First-principles data

Sr2GeSe4 [P2_1/m, #11], (011)-oriented surface | r2SCAN+rVV10 | surface energy per unit area 0.4 J m⁻²
B2 IrAl [Pm-3m] | r2SCAN+rVV10 | formation energy -1.0 eV atom⁻¹ [lab value: formation enthalpy = -185.5 kJ/mol (powder, direct synthesis calorimetry)]
Mg31TiO32 [Pm-3m, #221] | r2SCAN0 | density 3.72 g/cc | energy relative to competing phases 12 meV atom⁻¹
HoPdIn [P-62m, #189] | r2SCAN (remark: 4f moments left out) | total magnetic moment per atom 0.0 μB per atom
Rh3S8 [R-3, #148] | r2SCAN | density 5.11 g/cc | energy relative to competing phases -27 meV atom⁻¹ | cohesive energy (E_coh) 4.12 eV atom⁻¹ | electronic density of states at the Fermi level N(EF) 0.41 per eV per atom
Pt2Ag3 [R-3m, #166], (0001)-oriented surface | the study of adsorption in BEEF-vdW (on RPBE's structures) | Bayesian error estimate for the CO adsorption energy (BEEF-vdW) 0.12 eV
GeMoO2 [P-1, #2], spin-paired calculation | r2SCAN | formation energy -1.4 eV atom⁻¹
Sr2CuO2Cl [R-3m, #166] | DD-r2SCANH with spin-orbit coupling | calculated band gap Eg 5.3 eV
sulvanite-type copper vanadium selenide | PBEsol | volume 21 Å3/atom
Zr4CO [Pnc2, #30] | r2SCAN | particle elongation (Gibbs–Wulff construction) 1.03 | equilibrium crystal shape (ECS) flatness 1.14 | fraction of the Wulff shape covered by the predominant {hkl} family 43 % | weighted surface energy γ̄ (Wulff shape) 1.787 J m⁻² | formation energy ΔEf for a 5 nm crystallite -1.072 eV atom⁻¹ | ECS sphericity 0.93
Sc4C3 [I-43d] | HSE06 | calculated band gap Eg 1.0 eV
TlPb15Se16 [Im-3m, #229] | r2SCAN+rVV10 | formation energy -0.6 eV atom⁻¹
PN9S [P2_1/c, #14], (10-1)-oriented surface | r2SCAN+rVV10 | surface energy per unit area 0.1 J m⁻²
L12 Cu3Al, interstitial helium | r2SCAN | binding energy for single-He insertion -4.27 eV | excess volume of the cell with one added He atom over the pristine cell 11.9 Å3 | change in total magnetic moment of the cell on adding one He atom 0.00 μ_B
Sr24NbV15O64 [R3m] | r2SCAN | density 4.49 g/cc | energy relative to competing phases 5 meV atom⁻¹ | cohesive energy (E_coh) 6.02 eV atom⁻¹
Ni2Ge [Pnma], (100) surface | r2SCAN (remark: on (100), next to Ni) | energy barrier for NH3 dissociation from the molecularly adsorbed state (r²SCAN) 1.65 eV | ΔE‡_diss from NH3(g) (r²SCAN) 0.53 eV | transition-state energy ETS for dissociative adsorption of NH3 (r²SCAN) 0.532 eV
Hg3In2Se6 [C2, #5], gap: HSE06, wavelength: 589, thickness: 500 | r2SCAN with independent particles and HSE06's gap, where absorption reaches 1 per μm | photon energy at α = 1 × 10⁴ cm⁻¹ 1.09 eV
Ag8Cu8Hg8CrGe7S32 [I-4, #82] | r2SCAN (remark: the magnetic order is undecided) | maximum atomic magnetic moment μ_max 2.07 μ_B | saturation magnetisation μ_0M_s 0.02 T | min(E_non-FM) − EFM -1 meV per magnetic atom
AlMo4Se8 [F-43m, #216] | r2SCAN (remark: the magnetic order is undecided) | maximum atomic magnetic moment μ_max 0.20 μ_B | saturation magnetisation μ_0M_s 0.04 T | min(E_non-FM) − EFM 1 meV per magnetic atom
YNiAl4 [Cmcm] | r2SCAN | formation energy -0.6 eV atom⁻¹ [lab value: formation enthalpy = -327 kJ/mol (high-temperature direct synthesis calorimetry)]
Sc2Mo2C3 [C2/m, #12] | r2SCAN | formation energy -0.5 eV atom⁻¹
BaTiSi3O9 [P-6c2] | r2SCAN | total magnetic moment per atom 0.0 μB per atom
BaSr4O5 [C2/m] | r2SCAN | bulk elastic modulus 88 GPa
TiRhSi [Pnma, #62] | r2SCAN | formation energy -1.0 eV atom⁻¹
MgHgCd2Se4 [I-42m, #121] | r2SCAN+rVV10 | shear modulus G 15 GPa | Young's modulus E 40 GPa
Ba3FeNb2O9 [P-3m1, #164], neutral missing oxygen atom, under oxygen-rich conditions | r2SCAN | ΔEf 5.7 eV
PrCuGe2 [Cmcm, #63], (111)-oriented surface | r2SCAN+rVV10 | work function φ 3.7 eV
Ca2PdIn8 [P4/mmm, #123], interstitial helium | r2SCAN | binding energy for single-He insertion -0.70 eV | excess volume of the cell with one added He atom over the pristine cell 5.0 Å3 | change in total magnetic moment of the cell on adding one He atom 0.00 μ_B
CsLu2CuSe4 [Cmcm, #63] | r2SCAN | total magnetic moment per atom 0.0 μB per atom
HfMn [Fd-3m, #227] | r2SCAN | bulk elastic modulus 99 GPa
Sb8O(NO3)(PO4)7 [Cm, #8] | rev-vdW-DF2 | formation energy -1.8 eV atom⁻¹
SrAg2GeS4 [I222], neutral S vacancy | r2SCAN | change in total cell magnetization due to one vacancy 0.00 μ_B